Computed values

Ga4BPAs4 (Imm2), biaxial ε∥ = -1%, (100) plane; PET-OMAD-S (machine-learned potential); mean atomic volume: 20 Å³/atom
Y2Ni8SiGe (Immm), biaxial ε∥ = -1%, (001) plane; DFT-PBEsol; mean atomic volume: 13 Å³/atom
Ca2SnO4 (Pbam), +3% biaxial strain in the (001) plane; DFT-PBEsol; mean atomic volume: 14 Å³/atom [experimental value: unstrained Ca2SnO4 (Pbam): volume 13.02 Å³/atom (diffraction)]
Pd3Se2 (R32); DFT (r2SCAN); mean atomic volume: 19 Å³/atom